First-principles data

formula  space group  expt.  theory  computed band gap [eV]
AgCuZnSnSe4  I-4  AgCuZnSnSe4 (alloy, I-4): band gap 1.12 eV (film)  DFT-HSE06  0.77
B1 magnesium telluride  -  MgTe (phase not stated): band gap 3.5 eV (approximate)  DFT-HSE06  1.08
orthorhombic BaGe4Rh2S6  Pbca  -  HSEsol  2.15
rhombohedral NOTi3  R3c  -  DFT-r2SCAN  0.00